Computed values

Within r2SCAN+rVV10, CuC10N2H6I4Br2 (P-1, #2) is found to have a volume of 18 Å³/atom. When CuC10N2H6I4Br2 (P-1) is measured, the volume is 18.18 Å³/atom (293 K, diffraction).
Within r2SCAN+rVV10, PbRbBr3 (Pnma, #62) is found to have an electron density of states mass of 1.6 m_e, an effective density of conduction states at 300 K of 5e+19 per cm³, a distance to the next conduction band of 0.00 eV, a hole mass of 1.9 m_e, a hole density of states mass of 3.1 m_e and an effective density of valence states at 300 K of 1.4e+20 per cm³.
ULa2N4 (Pbam, #55) was studied in DFT-r2SCAN, where its distance to the next valence band equals 0.00 eV.
Tl3Ce2NdS6 (C2/m) was studied in r2SCAN+rVV10 (remark: 4f levels left out), where its energy above hull equals 0.0 meV/atom, its density equals 6.09 g/cm³ and its net moment without the 4f moments of Nd equals 2 μB per formula unit.
Within DFT-r2SCAN, InZn2Pt (P63/mmc, #194) is found to have an interband ε2 (0.5 eV) of 38, an interband ε2 (0.75 eV) of 26, an interband ε2 (1 eV) of 14, an interband ε2 (1.25 eV) of 9.7, an interband ε2 (1.5 eV) of 14 and an interband ε2 (2 eV) of 20.
Within DFT-r2SCAN, Ta2Ni9Zn (P4/mmm) is found to have a plasma frequency of 2.24 eV, a rms Fermi velocity of 4.75 ×10⁵ m/s, a resistivity times mean free path of 51.2 ×10⁻¹⁶ Ω m², a lowest plasma frequency of 1.72 eV, a highest plasma frequency of 2.45 eV and a resistivity times mean free path along best axis of 44.0 ×10⁻¹⁶ Ω m².
The 119Sn Mössbauer spectrum of Sn3Pt4RhLa2 (P-4m2, #115) was studied in DFT-r2SCAN, where its mean isomer shift against CaSnO3 or SnO2 equals 1.62 mm/s.
RbI2Br4 (Fddd) was studied in r2SCAN+rVV10, where its unscreened plasma energy of free electrons equals 1.66 eV, its least unscreened plasma energy over polarisations equals 0.02 eV, its lowest plasmon equals 1.22 eV, its interband onset equals 1.72 eV, its width of clear window above plasmon equals 0.50 eV and its sunlight absorbed by an opaque piece equals 81 %.